First-principles data

Q: What does HSE06 give for tetragonal Cu1 V7 [I4/mmm] (remark: without LO-TO splitting)?
A: The highest-frequency Γ mode without LO–TO splitting is 317 cm^-1.

Q: What does PET-OMat-S (machine-learned potential) give for cubic Ag1 Cd1 F3 [Pm$\bar{3}$m] (remark: without LO-TO splitting)?
A: The highest-frequency Γ mode without LO–TO splitting is 445 cm^-1.

Task: estimate the PET-OMat-S (machine-learned potential) result for orthorhombic Co1 Ni6 W1 [Fmmm] (remark: without LO-TO splitting).
Answer: highest-frequency Γ mode without LO–TO splitting 272 cm^-1

Q: What does MACE-MPA-0+D3(BJ) (machine-learned potential) give for tetragonal Br12 Pb3 Rb4 Sn1 [I4/m] (remark: without LO-TO splitting)?
A: The highest-frequency Γ mode without LO–TO splitting is 171 cm^-1.

Task: estimate the PBEsol result for Ta3Ti3In2 [I4mm] (remark: without LO-TO splitting).
Answer: highest-frequency Γ mode without LO–TO splitting 251 cm^-1

Task: estimate the optB88-vdW result for cubic Au1 Pb1 Pd1 Zr1 [F$\bar{4}$3m] (remark: without LO-TO splitting).
Answer: highest-frequency Γ mode without LO–TO splitting 119 cm^-1

Task: estimate the HSE06 result for Ti2V3Cu [R-3m] (remark: without LO-TO splitting).
Answer: highest-frequency Γ mode without LO–TO splitting 345 cm^-1

Q: What does PET-MAD-S 1.6 (machine-learned potential) give for InB4N3P2 [R3m] (remark: without LO-TO splitting)?
A: The highest-frequency Γ mode without LO–TO splitting is 1137 cm^-1.

Q: What does PET-OMat-S (machine-learned potential) give for rhombohedral Mg4 Pd1 Zn2 [R$\bar{3}$m] (remark: without LO-TO splitting)?
A: The highest-frequency Γ mode without LO–TO splitting is 258 cm^-1.

Q: What does rVV10 give for monoclinic C$_{20}$H$_8$N$_2$S$_4$ [P2$_1$] (at 1.5 GPa) (remark: without LO-TO splitting)?
A: The highest-frequency Γ mode without LO–TO splitting is 3190 cm^-1.

Q: What does PET-MAD-S 1.6+D3(BJ) (machine-learned potential) give for monoclinic As1 In3 P1 Sb1 [Pm] (remark: without LO-TO splitting)?
A: The highest-frequency Γ mode without LO–TO splitting is 311 cm^-1.

Task: estimate the r²SCAN+D4 result for monoclinic dicesium uranyl tetrachloride [C2/m] (+2.25% biaxial strain in the (001) plane, other dimensions held) (remark: without LO-TO splitting).
Answer: highest-frequency Γ mode without LO–TO splitting 911 cm^-1
In experiments on unstrained Cs2UO2Cl4 (C2/m), the highest zone-centre phonon is 922 cm⁻¹ (infrared spectroscopy).

Q: What does vdW-DF3-opt2 give for tetragonal Bi3 I1 O4 [P4/mmm] (remark: without LO-TO splitting)?
A: The highest-frequency Γ mode without LO–TO splitting is 473 cm^-1.

Q: What does CHGNet 0.3.0+D3(BJ) (machine-learned potential) give for tetragonal Ba2 Mo1 O6 Pb1 [I4/m] (remark: without LO-TO splitting)?
A: The highest-frequency Γ mode without LO–TO splitting is 775 cm^-1.

Q: What does PET-OMat-S (machine-learned potential) give for tetragonal N1 Nb1 Ti1 [P4/nmm] (remark: without LO-TO splitting)?
A: The highest-frequency Γ mode without LO–TO splitting is 602 cm^-1.

Q: What does SevenNet-l3i5 (machine-learned potential) give for rhombohedral Ag3 Al1 Ni3 [R3m] (remark: without LO-TO splitting)?
A: The highest-frequency Γ mode without LO–TO splitting is 369 cm^-1.

Q: What does SevenNet-0 (machine-learned potential) give for tetragonal Fe1 Ga2 Pt1 [P4/mmm] (remark: without LO-TO splitting)?
A: The highest-frequency Γ mode without LO–TO splitting is 194 cm^-1.

Task: estimate the HSE06+D3 result for C7H9N [C2/c] (at 1.5 GPa) (remark: without LO-TO splitting).
Answer: highest-frequency Γ mode without LO–TO splitting 3189 cm^-1

Q: What does SevenNet-l3i5 (machine-learned potential) give for monoclinic Ge3 S1 Sn2 Te4 [C2/m] (remark: without LO-TO splitting)?
A: The highest-frequency Γ mode without LO–TO splitting is 170 cm^-1.

Task: estimate the LDA result for cubic Ge1 Ir1 Mn1 Zr1 [F$\bar{4}$3m] (remark: without LO-TO splitting).
Answer: highest-frequency Γ mode without LO–TO splitting 228 cm^-1

Task: estimate the PBEsol result for hexagonal C1 In1 Ti1 W1 [P6$_3$mc] (remark: without LO-TO splitting).
Answer: highest-frequency Γ mode without LO–TO splitting 695 cm^-1

Q: What does PBEsol give for hexagonal Al1 Co1 Pt1 [P6$_3$/mmc] (remark: without LO-TO splitting)?
A: The highest-frequency Γ mode without LO–TO splitting is 366 cm^-1.

Q: What does r²SCAN give for cubic Cl6 Cs2 Np1 [Fm$\bar{3}$m] (remark: doubtful; without LO-TO splitting)?
A: The highest-frequency Γ mode without LO–TO splitting is 279 cm^-1.

Task: estimate the PET-OMat-S (machine-learned potential) result for rhombohedral Al4 Ni1 Sn2 Y1 [R$\bar{3}$m] (remark: without LO-TO splitting).
Answer: highest-frequency Γ mode without LO–TO splitting 334 cm^-1

Task: estimate the SevenNet-l3i5 (machine-learned potential) result for orthorhombic Ag2 La1 Si2 Sr1 [Pmma] (remark: doubtful: it relaxed to a cell whose proportions differ from the given one's by over 8%; without LO-TO splitting).
Answer: highest-frequency Γ mode without LO–TO splitting 274 cm^-1

Q: What does Stillinger-Weber (force field) give for trigonal ordered HgSe$_{0.8}$Te$_{0.2}$ [P3m1] (remark: without LO-TO splitting)?
A: The highest-frequency Γ mode without LO–TO splitting is 214 cm^-1.

Q: What does BLYP give for hexagonal Ag2 Nb1 [P6/mmm] (remark: without LO-TO splitting)?
A: The highest-frequency Γ mode without LO–TO splitting is 179 cm^-1.

Task: estimate the MACE-MPA-0 (machine-learned potential) result for tetragonal Co1 Cu2 Ga1 Se4 [I$\bar{4}$2m] (remark: without LO-TO splitting).
Answer: highest-frequency Γ mode without LO–TO splitting 220 cm^-1

Task: estimate the Stillinger-Weber (force field) result for Cd2Hg2SeTe3 [P3m1] (remark: without LO-TO splitting).
Answer: highest-frequency Γ mode without LO–TO splitting 218 cm^-1

Q: What does MACE-MPA-0 (machine-learned potential) give for NaLaZr2O6 [Pmn21] (remark: without LO-TO splitting)?
A: The highest-frequency Γ mode without LO–TO splitting is 715 cm^-1.

Task: estimate the PBEsol result for monoclinic Ag1 As1 Cu1 O3 [Pc] (remark: without LO-TO splitting).
Answer: highest-frequency Γ mode without LO–TO splitting 675 cm^-1

Task: estimate the optB86b-vdW result for YSe [Pm-3m] (remark: without LO-TO splitting).
Answer: highest-frequency Γ mode without LO–TO splitting 141 cm^-1